{"formula": "ilmenite-type ZnSnO3", "sg": "R-3", "xc": "DD-RSH-CAM with spin-orbit coupling", "calculated band gap [eV]": 4.39, "measured": "optical gap 3.7 eV (at an unstated temperature, by optical absorption)"}
{"formula": "Pd2Th3Ge4", "sg": "C2/m, #12", "xc": "DFT-r2SCAN", "calculated band gap [eV]": 0.00}
{"formula": "Ag2BeSnS4", "sg": "I-4", "xc": "DFT-HSE06", "calculated band gap [eV]": 2.08}
{"formula": "columbite-type Nb2CaO6", "xc": "G0W0 with spin-orbit coupling", "calculated band gap [eV]": 5.75}
{"formula": "SrCu6Ga6", "sg": "Immm", "xc": "DFT-r2SCAN", "calculated band gap [eV]": 0.00}
{"formula": "Zn6Nb7", "sg": "R-3m, #166", "xc": "DFT-r2SCAN", "calculated band gap [eV]": 0.00}
{"formula": "LaBi3S6", "sg": "P21/m", "xc": "DFT-HSE06", "calculated band gap [eV]": 2.01}
{"formula": "La3YSc4O12", "sg": "Pm", "xc": "DFT-HSE06", "calculated band gap [eV]": 5.92}
{"formula": "SnGaSr2N", "sg": "P21/m, #11", "xc": "DFT-HSE06", "calculated band gap [eV]": 0.00}
{"formula": "Ga2Zn2S5", "sg": "R3m, #160", "xc": "DFT-HSE06", "calculated band gap [eV]": 0.50}
{"formula": "Be16VGe15As32", "sg": "P-4, #81", "xc": "r2SCANh", "calculated band gap [eV]": 0.83}
{"formula": "MnSn2O6", "sg": "Pbcn", "xc": "r2SCAN+U+rVV10", "calculated band gap [eV]": 2.07}
{"formula": "Ta2Ti4Ge5", "sg": "Ibam, #72", "xc": "DFT-r2SCAN", "calculated band gap [eV]": 0.00}
{"formula": "RuScSr2O6", "sg": "C2/m, #12", "xc": "DFT-HSE06", "calculated band gap [eV]": 2.04}
{"formula": "Ca2ZnGe2O7", "sg": "P-421m", "xc": "DD-r2SCANH with spin-orbit coupling", "calculated band gap [eV]": 6.61}
{"formula": "InCdSbTe", "sg": "Pmm2, #25", "xc": "DFT-r2SCAN", "calculated band gap [eV]": 0.29}
{"formula": "PbY2Te4", "sg": "P2/m", "xc": "r2SCANh", "calculated band gap [eV]": 1.92}
{"formula": "CrBa3O5", "sg": "I4/mcm, #140", "xc": "DFT-HSE06", "calculated band gap [eV]": 3.21}
{"formula": "TiCuNaS3", "sg": "Pnma, #62", "xc": "DFT-HSE06", "calculated band gap [eV]": 0.93}
{"formula": "LiAg7Zn16Al8O32", "sg": "I-42m", "xc": "r2SCANh", "calculated band gap [eV]": 1.75}
{"formula": "Cu2MgSiSe3S", "sg": "Cm", "xc": "DFT-HSE06", "calculated band gap [eV]": 2.27}
{"formula": "Sr2TiPt7P3", "sg": "I-4m2", "xc": "DFT-r2SCAN", "calculated band gap [eV]": 0.00}
{"formula": "Sc2Se3O9", "sg": "P63/m, #176", "xc": "DFT-r2SCAN", "calculated band gap [eV]": 4.48}
{"formula": "TcSn7Ag16Te8S16", "sg": "Fmm2, #42", "xc": "DFT-HSE06", "calculated band gap [eV]": 1.05}